DFT results

## AlGaO3 (R3c, no. 161)
PET-OMat-S+D3(BJ) (machine-learned potential) results
volume: 9.2 Å³/atom

## aluminum niobate (AlNbO4) (Cmc2_1, no. 36)
r2SCAN+rVV10 results
volume: 11.8 Å³/atom

## lithium nickel oxide (LiNiO2) (C2/m, no. 12)
PET-OMat-S (machine-learned potential) results
volume: 8.6 Å³/atom

## Al2SbAs (P-4m2)
PBE results
volume: 26.7 Å³/atom

## MoWC2 (Imm2, no. 44)
PET-OMAD-S (machine-learned potential) results
volume: 10.2 Å³/atom

## Ga2Te5 (I4/m)
PET-MAD-S 1.6 (machine-learned potential) results
volume: 32.4 Å³/atom

## MnLiAs (P4/nmm, no. 129)
MACE-MPA-0 (machine-learned potential) results
remark: not the ground state
volume: 16.4 Å³/atom

## Hg3CdTe4 (P-43m, no. 215)
LDA results
volume: 33.1 Å³/atom

## Ga5InTe6 (Cm, no. 8)
LDA results
volume: 30.1 Å³/atom

## Ga2InAlO6 (R3, no. 146)
r2SCAN results
volume: 10.1 Å³/atom

## CdZnTe2 (Fdd2, no. 43)
PET-OMat-S (machine-learned potential) results
volume: 32.8 Å³/atom

## tetragonal TlInSe2 (I4/mcm)
r2SCAN results
volume: 28.9 Å³/atom
expt.: volume = 27.77 Å³/atom (diffraction)

## SnSi2Ge (P3m1, no. 156)
PET-OMAD-S (machine-learned potential) results
volume: 24.0 Å³/atom

## B2 HfRu (Pm-3m)
PET-MAD-S 1.6 (machine-learned potential) results
volume: 17.0 Å³/atom
expt.: volume = 16.77 Å³/atom (diffraction)

## Zn3Hg3TeSe5 (P31m, no. 157)
PBEsol results
volume: 26.5 Å³/atom

## zircon gadolinium vanadate
PBE results
volume: 14.1 Å³/atom
expt.: volume = 13.63 Å³/atom (diffraction)